Calculated properties

When F replacing O (F<sub>O</sub>) in a sheet of Tl<sub>2</sub>O (sublattice concentration 1/12) is calculated with DFT (LDA) (remark: doubtful), the total magnetic moment per cell is 0.002 Bohr magnetons and the maximum atom-resolved spin moment is 0.000 Bohr magnetons.

When the (001) surface of AlPO<sub>4</sub> (P2<sub>1</sub>) (film thickness 9.0 Å) is calculated with DFT-r2SCAN, the ionisation energy is 8.20 eV.

We ran DFT-PBE on Al replacing Si (Al<sub>Si</sub>) in ordered Ge<sub>0.5</sub>Si<sub>0.5</sub>O<sub>2</sub> (I-4) (doped at 1 in 4, biaxially strained by +2.25% in the (001) plane) and found that its total magnetic moment per cell is 1 Bohr magnetons and its maximum atom-resolved spin moment is 0.174 Bohr magnetons.

When a sheet of W4S3O5 (Cm) (1 layer) is calculated with PBE+D3(BJ), the m<sub>e</sub>* is 0.39 m0.

When a sheet of ZrSe3 (P21/m) (2 layers) is calculated with PBE+D3(BJ) (remark: doubtful), the DOS within ~0.2 eV of E<sub>F</sub> is 0.103 states/eV per atom.

We ran DFT-PBEsol on Ta<sub>2</sub>BP (R-3m) and found that its c<sub>13</sub> is 163.9 GPa, its c<sub>33</sub> is 345.5 GPa, its c<sub>44</sub> is 170.9 GPa, its Poisson's ratio from the Hill-averaged bulk and shear moduli is 0.251, its speed of sound (longitudinal, polycrystalline) is 5.736 km s⁻¹ and its speed of sound (shear waves, polycrystal) is 3.307 km s⁻¹.

We ran r2SCAN+D3(BJ) on a sheet of InGa3Se4 (P21/m) (3 layers) and found that its average nearest-neighbour interatomic distance is 2.473 Å, its out-of-plane distance between the outermost atoms is 21.32 Å and its mean spacing of neighbouring layers is 8.145 Å.

When Ru3HgB (Pm-3m) is calculated with DFT-PBE, the calculated band gap is 0.00 eV.

When the (001) surface of YNbO4 (P21) (15.8 Å film) is calculated with DFT-PBE (remark: doubtful: it includes the strain energy of another functional's geometry), the surface formation energy is 1.72 J/m^2.

We ran DFT-PBEsol on Ge substituting for Sb in Al3As2Sb (Imm2) (1 in 5) and found that its calculated largest E<sub>g</sub> near the Fermi energy is 0.689 eV and its calculated gap between the highest occupied and lowest unoccupied levels is 0.000 eV.

When YTaBr<sub>8</sub> (P2) is calculated with PET-OMat-S+D3(BJ) (machine-learned potential), the volume per atom is 32.6 Å³/atom.

When TlPb (R-3m) is calculated with optB88-vdW, the DOS within ~0.4 eV of E<sub>F</sub> is 0.507 states/eV per atom.

We ran GFN1-xTB (tight binding) on a neutral Si-site vacancy (V<sub>Si</sub>) (site 3 of 8) in ordered Ge<sub>0.2</sub>Si<sub>0.8</sub> (R3m) (30-atom simulation cell) and found that its calculated gap between the highest occupied and lowest unoccupied levels is 0.000 eV.

We ran DFT-HSE06 on a neutral Sn-site vacancy (V<sub>Sn</sub>) in ordered Sn<sub>0.125</sub>Ge<sub>0.25</sub>Si<sub>0.625</sub> (R3m) (32-atom simulation cell) and found that its calculated gap between the highest occupied and lowest unoccupied levels is 0.000 eV.

When a 2D sheet of ordered WSe<sub>1.75</sub>S<sub>0.25</sub> (R3m) (number of layers: 2) is calculated with HSE06@PBE (remark: doubtful), the ionisation energy is 5.03 eV.

We ran HSE06@PBE on beta-GaSe (P6<sub>3</sub>/mmc) and found that its calculated band gap is 1.60 eV. As measured, it has a band gap of 2.0 eV.